orthorhombic InGa2As3 in Imm2, No. 44; LAK; theoretical direct band gap 0.657 eV
monoclinic ZrSnS2Se2 in C2, No. 5, +3% uniaxial deformation along [010], cell otherwise fixed; optB88-vdW; theoretical direct band gap 0.897 eV
tetragonal SrZrO3 in I4/mcm; DFT-PBEsol; theoretical direct band gap 3.732 eV
FePI in Pmn21, +2% uniaxial strain along [010]; DFT-PBE; theoretical direct band gap 0.606 eV
trigonal Ga2InP3 in P3m1, No. 156, (0001)-plane biaxial strain: -2.25%; GW (G₀W₀@PBE); theoretical direct band gap 1.760 eV
HgPbSe2 in P3m1; PBE0; theoretical direct band gap 2.010 eV
rock-salt yttrium(III) nitride; HSE03; theoretical direct band gap 1.316 eV; vs observed: smallest direct gap = 1.45 eV (powder, optical absorption edge)
ZnGeO2 in Cmc21; HSE06@PBE; theoretical direct band gap 3.025 eV
trigonal MgHgZnS3 in P3m1, No. 156; DFT (LDA); theoretical direct band gap 0.877 eV
tetragonal tungstia in P-421m, No. 113, (001)-plane biaxial strain: -1.2%; BLYP; theoretical direct band gap 0.816 eV; vs observed: unstrained WO3 (P21/c): smallest direct gap = 3.5 eV (direct optical gap, photoelectrochemical)
monoclinic GaBiAl2O6 in Pm, No. 6; RPBE; theoretical direct band gap 2.718 eV
rutile SnO2 in P42/mnm, +3% uniaxial strain along [001]; DFT-PBE; theoretical direct band gap 0.760 eV; vs observed: unstrained SnO2 (P42/mnm): band gap = 3.6 eV (300 K, optical)
rhombohedral yttrium monoaluminate in R-3c, No. 167, (0001)-plane biaxial strain: +1%; GW (G₀W₀@PBEsol); theoretical direct band gap 7.122 eV
GeSi2 in P-3m1, +1.2% biaxial strain in the (0001) plane; DFT-PBEsol; theoretical direct band gap 0.918 eV
orthorhombic barium zinc oxysulfide in Cmcm, No. 63, (100)-plane biaxial strain: +1.2%; DFT-PBEsol; theoretical direct band gap 2.359 eV
hexagonal K2LiAs in P63/mmc, No. 194; HSE06@PBE; theoretical direct band gap 1.086 eV
tetragonal ordered Ca0.5Sr0.5O2 in I422, No. 97, +3% uniaxial deformation along [001], cell otherwise fixed; HSE06@PBE; theoretical direct band gap 4.895 eV
rhombohedral Ga4Cl7 in R-3m, No. 166, at p = 2 GPa; DFT-r2SCAN; theoretical direct band gap 3.557 eV
rhombohedral Sn2WSiO8 in R3m, No. 160; DFT-r2SCAN; theoretical direct band gap 2.625 eV
ScInN2 in P3m1; WC; theoretical direct band gap 1.426 eV
Sr3ZrHfTiO9 in Amm2; DFT (LDA); theoretical direct band gap 2.860 eV
NaLi7O4 in Cm, +1% biaxial strain in the (010) plane; HSE06@PBE; theoretical direct band gap 5.889 eV
trigonal YGa5N6 in P-3m1, No. 164; DFT-r2SCAN; theoretical direct band gap 1.300 eV
Sb2Se2Te, free-standing 2D crystal; DFT-PBEsol; theoretical direct band gap 0.987 eV